Simulation summary

Compound  Symmetry  Case  measured  Method  Result
InPO2S2  P1  using the GaPO2S2 cell parameters  -  hybrid DFT (HSE06)  calculated smallest direct gap 4.159 eV
In2BiSbS6  Pmn21  (100) biaxial strain, ε = +0.75%  -  evGW@r²SCAN  calculated smallest direct gap 2.750 eV
Cs3Bi2Br9 (cesium bismuth bromide)  P-3m1  (0001) biaxial strain, ε = +1.5%  unstrained Cs3Bi2Br9 (trigonal layered perovskite derivative, P-3m1): optical gap = 2.6 eV (powder, UV-vis diffuse reflectance)  hybrid DFT (HSE06)  calculated smallest direct gap 3.305 eV; strain energy 0.856 meV/atom; mean in-plane normal stress in the tension-positive convention 0.211 GPa
ordered In0.25Ga0.75Te0.5S0.5  P3m1  3 GPa  -  HSE06+D3(BJ)  calculated smallest direct gap 0.708 eV
ordered Sc0.25In0.25Al0.5N  R-3m  2.5 GPa  -  hybrid DFT (HSE06)  calculated smallest direct gap 3.621 eV
chalcopyrite zinc germanium arsenide  I-42d  -  band gap = 1.15 eV  evGW0@r²SCAN  calculated smallest direct gap 1.218 eV
ordered Mg0.5Hg0.5SnAs1.5P0.5  P1  (001) biaxial strain, ε = +0.75%  -  hybrid DFT (HSE06)  calculated smallest direct gap 0.619 eV; strain energy 0.696 meV/atom; mean in-plane normal stress in the tension-positive convention 0.555 GPa
ordered K0.25Rb0.75AgSe  I4mm  -  -  r²SCANh  calculated smallest direct gap 1.498 eV
ordered CdS0.25Se0.25Te0.5  I-42m  -  -  HSE12+SOC  calculated smallest direct gap 1.365 eV
Al2AsSb  P3m1  at 1 GPa  -  M06-2X  calculated smallest direct gap 3.032 eV
ordered Sr0.5Ca0.5Te  R-3m  -  -  DFT-PBEsol  calculated smallest direct gap 2.379 eV
ordered Cd0.25Hg0.25Zn0.5S  R3m  -  -  r²SCAN+D3(BJ)-ATM  calculated smallest direct gap 1.069 eV